DFT results

rock-salt PbSe in Fm3̄m by MS2 -> volume 28.6 Å^3/atom [lab value: volume 28.67 Å³/atom (298 K, diffraction)]
MoRuSi in F-43m by r2SCAN meta-GGA -> volume 16.1 Å^3/atom
orthorhombic Sc₂InN₃ in Immm by PET-OMAD-S (machine-learned potential) -> volume 11.6 Å^3/atom
trigonal AuGaSe₂ in P3m1 by DFT (PBE) -> volume 26.7 Å^3/atom